{"formula": "CoNi4Si10", "sg": "C2/m", "xc": "MACE-MPA-0 (machine-learned potential)", "lowest q = 0 optical phonon frequency ν_opt (minus sign if imaginary) [1/cm]": 96.75}
{"formula": "wurtzite ZnSe", "sg": "P6₃mc, hexagonal", "case": "under biaxial strain of +2% in the (0001) plane, other dimensions fixed", "xc": "PET-MAD-S 1.6 (machine-learned potential)", "strain energy [meV/atom]": 7.827, "mean in-plane stress (negative in compression) [GPa]": 2.642}
{"formula": "NiTe", "case": "two-dimensional crystal, strained +3.6% along both in-plane axes", "xc": "r²SCAN", "E_vac − EF [eV]": 4.53}
{"formula": "W₅Te₈", "sg": "P3̄m1, trigonal", "xc": "PET-OMat-S (machine-learned potential)", "shear modulus (VRH average) [GPa]": 36.78, "modulus of elasticity (Hill average) [GPa]": 93.29, "elastic tensor component C11 [GPa]": 102.3, "elastic tensor component C12 [GPa]": 36.47, "elastic tensor component C13 [GPa]": 55.94, "elastic tensor component C33 [GPa]": 107.5}
{"formula": "PtNi₃GeSi₃", "sg": "Pm, monoclinic", "case": "ε_biax = -1.2% in the (010) plane", "xc": "DFT-LDA", "calculated electronic band gap [eV]": 0.00}
{"formula": "HfNbAl₃C₄", "sg": "P6̄m2, hexagonal", "xc": "PET-OMat-S (machine-learned potential)", "atomic volume [Å3/atom]": 11.6}
{"formula": "LaCeH₆", "sg": "R3̄m, rhombohedral", "case": "ε_biax = +3% in the (112̄0) plane", "xc": "MACE-MPA-0 (machine-learned potential)", "atomic volume [Å3/atom]": 10.8}
{"formula": "Zr₄N₄SO", "sg": "Cm, monoclinic", "xc": "SCAN", "electron effective mass [m_e]": 0.68}
{"formula": "PbSnCSe", "sg": "R3m, rhombohedral", "case": "2 GPa", "xc": "r²SCAN", "atomic volume [Å3/atom]": 26.1}
{"formula": "NbP", "sg": "P-6m2", "case": "+1.5% biaxial strain in the (0001) plane", "xc": "PET-OMAD-S (machine-learned potential)", "remark": "without LO-TO splitting", "highest-frequency Γ mode without LO–TO splitting [1/cm]": 359, "measured": "unstrained NbP (non-centrosymmetric body-centred tetragonal (NbAs type), I41md): highest zone-centre phonon = 389.2 cm⁻¹ (single crystal, 300 K, polarized micro-Raman)"}
{"formula": "Nb₄WSi", "sg": "P4/mcc, tetragonal", "xc": "GGA-PBE", "ρ [g/cm3]": 9.181, "avg. NN distance rNN [Å]": 2.641, "unit cell dimension a [Å]": 6.372, "c [Å]": 5.199, "average distance from the W site to its 10 nearest neighbors [Å]": 2.762}
{"formula": "Be₃Ga", "sg": "P6̄m2, hexagonal", "xc": "GGA-PBE", "DOS within ~0.2 eV of EF [states/eV per atom]": 0.203}